First-principles data

We ran r2SCAN+D3(BJ)-ATM on MgCdHg2Te4 [Pm] (remark: without LO-TO splitting) and found that its top zone-centre optical mode is 249 cm-1. We ran r2SCAN+D3(BJ) on SiBr2Cl [No. 12] (at 1.5 GPa) (remark: without LO-TO splitting) and found that its top zone-centre optical mode is 600 cm-1. We ran rVV10 on Pt5Se6Te4 [P3m1] (at 2 GPa) (remark: without LO-TO splitting) and found that its top zone-centre optical mode is 193 cm-1. We ran hybrid DFT (HSE06) on Rb2ZrBr5I [I4mm] (remark: without LO-TO splitting) and found that its top zone-centre optical mode is 229 cm-1. We ran PET-OMat-S (machine-learned potential) on K2LiI2Br [No. 71] (remark: without LO-TO splitting) and found that its top zone-centre optical mode is 195 cm-1. When Ba2Au [No. 64] is calculated with DFT (r2SCAN) (remark: without LO-TO splitting), the top zone-centre optical mode is 86 cm-1. We ran DFT (r2SCAN) on SrRu2O6 [No. 162] (remark: without LO-TO splitting) and found that its top zone-centre optical mode is 669 cm-1. In the lab, it shows a highest zone-centre phonon of 632.5 cm⁻¹ (layered hexagonal, Ru honeycomb, powder, 300 K, polarized Raman). We ran DFT (PBEsol) on orthorhombic WO3 [No. 60] (+1% uniaxial strain along [100]) (remark: without LO-TO splitting) and found that its top zone-centre optical mode is 1064 cm-1.